First-principles data

Formula, Space group, Case, Theory, Remark, Result, experimental value
tetragonal SnCuAg2Te4, #121, -, MACE-MPA-0 (machine-learned potential), -, elastic constant C44 15.87 GPa; Poisson's ratio (Hill average) 0.376; longitudinal speed of sound in a polycrystal 2.969 km/s; transverse speed of sound in a polycrystal 1.324 km/s; elastic Debye temperature 140.2 K, -
monoclinic RhTeCl, #12, "atomically thin sheet, 2-layer stack", r2SCAN+rVV10, -, electron affinity 4.45 eV, -
AgCuAu2Sn2, Cmme, "(010) surface, 19.9 Å film", HSEsol, -, work function 4.67 eV, -
monoclinic SnZnPSb, #9, -, B1WC, -, theoretical band gap 1.06 eV, -
HfZrCN, I-4m2, "neutral Hf vacancy (next to 4 C and 2 N), 32-atom cell", DFT-LDA, -, density of states within about 0.4 eV of the Fermi level 0.249 states/eV per atom, -
monoclinic AsSBr, #11, "substitutional Si impurity at the As site (SiAs), 1 out of 8", HSE06+D3(BJ), -, theoretical gap between filled and empty levels 1.172 eV; net spin moment of the cell 1 μB; largest spin moment on one atom 0.281 μB, -
ZrTa3Al2C2, P3m1, "neutral Zr vacancy, 32-atom cell, from the pure elements", mBEEF, doubtful: it includes the strain energy of another functional's geometry, formation energy 4.30 eV, -
orthorhombic CdAg2GeS4, #31, -, TM, -, theoretical widest gap near the Fermi level 0.815 eV; theoretical gap between filled and empty levels 0.815 eV, CdAg2GeS4 (Pna21): band gap 2.32 eV (UV/vis/NIR diffuse reflectance)
tetragonal magnesium germanium phosphide, #122, "substitutional Ta impurity at the Mg site (TaMg), 10% Ta substitution", DFT (PBEsol), "doubtful: the moment doesn't fit the electron count, so bands are partly filled on this k-mesh", net spin moment of the cell 0.777 μB; largest spin moment on one atom 0.261 μB, -
(001) monoclinic strontium molybdate surface, #14, 7.0 Å thick film, HSE06 hybrid DFT, -, surface energy 0.28 J/m², -
Na2AuSb, Cmcm, "P substituting for Sb, 1 in 8", HSE06 hybrid DFT, doubtful: it includes the strain energy of another functional's geometry, substitution energy 0.17 eV, -
Nb4Mo2SiGe3, Amm2, -, DFT (PBEsol), -, longitudinal speed of sound in a polycrystal 6.417 km/s; transverse speed of sound in a polycrystal 3.590 km/s; elastic Debye temperature 475.0 K, -
rhombohedral SnPb4S2Se3, #160, "substitutional Bi impurity at the Se site (BiSe) (site 3 of 3), 1 out of 12", HSE06 hybrid DFT, -, theoretical widest gap near the Fermi level 0.322 eV; theoretical gap between filled and empty levels 0.000 eV, -
tetragonal AlCuLaSi2, #119, -, r2SCAN+SOC, -, density of states within about 0.2 eV of the Fermi level 0.403 states/eV per atom, -
rhombohedral TaBiBa2O6, #148, "substitutional In impurity at the Bi site (InBi), 1 out of 4", r2SCAN+D3(BJ)-ATM, -, substitution energy -1.77 eV, -
manganese tetraboride, -, "slab cut parallel to the (010) plane, about 11 Å thick, with aluminum in place of the outermost boron", r2SCAN meta-GGA, doubtful, net magnetic moment 0.01 μB per atom, -
orthorhombic NiCoPdIrSi2, #25, -, PBEsol+SOC, -, theoretical band gap 0.00 eV, -
(001) cubic WK3S4 surface, #217, 19.0 Å thick film, WC, -, work function 3.07 eV, -
GaInO3 II, -, "substitutional Fe impurity at the In site (FeIn), 1 out of 6", r2SCAN meta-GGA, -, net spin moment of the cell 4.998 μB; largest spin moment on one atom 4.170 μB, -
Hf3MnN, Cmcm, -, DFT (PBEsol), -, volume 15.2 Å³ per atom, -
(100) tetragonal Mn2BaC2 surface, #139, 8.9 Å thick film, DFT (PBEsol), -, surface energy 1.82 J/m², -
Ba8Pt2Pd3, C2/m, "neutral Pd-on-Pt antisite, 26-atom cell, from the pure elements", optB88-vdW, doubtful: it includes the strain energy of another functional's geometry, formation energy 0.71 eV, -
anatase TiO2, I41/amd, "(101) surface, 10.5 Å film", DFT (PBEsol), -, electron affinity 4.99 eV, "TiO2 (anatase, I41/amd): electron affinity 3.9 eV"
L12 Cu3Pd, -, "substitutional vanadium impurity at the Pd site, 1 out of 8", r2SCAN meta-GGA, -, density of states within about 0.4 eV of the Fermi level 0.400 states/eV per atom; spin polarisation near the Fermi level 11.47 %; net spin moment of the cell 3.366 μB; largest spin moment on one atom 2.205 μB, -
rhombohedral strontium uranate, #166, -, HISS, -, theoretical smallest direct gap 4.808 eV, -
(11-20) trigonal potassium bismuth sulfide surface, #164, 8.1 Å thick film, r2SCAN meta-GGA, -, ionization potential 4.68 eV, -
monoclinic Al3In5Sb8, #8, "neutral interstitial Sb (Sb_i), relative to the pure elements, supercell of 48 atoms", SevenNet-0+D3(BJ) (machine-learned potential), -, formation energy 1.78 eV, -
Ca2Pt6Si3, P31m, "As substituting for Si, 1 in 9", DFT (PBEsol), -, substitution energy 0.75 eV, -
GaSe, Fm-3m, -, HSE06 hybrid DFT, -, theoretical band gap 0.00 eV, "GaSe (P-6m2): band gap 2.03 eV (300 K, quoted from Bube 1960)"
monoclinic Ni4CoSi10, #12, "neutral Co-on-Si antisite defect (CoSi) (site 1 of 5), relative to the pure elements, supercell of 45 atoms", MACE-MPA-0 (machine-learned potential), -, formation energy -0.45 eV, -
(010) monoclinic InHg2CuSe4 surface, #8, 6.3 Å thick film, r2SCAN meta-GGA, -, mean distance to the nearest neighbour 2.478 Å; distance between the film's outermost nuclei 4.844 Å; shortest distance between two atoms 2.363 Å, -
tetragonal V2AuCuAg4Te8, #119, -, r2SCAN meta-GGA, -, formation energy -0.23 eV per atom, -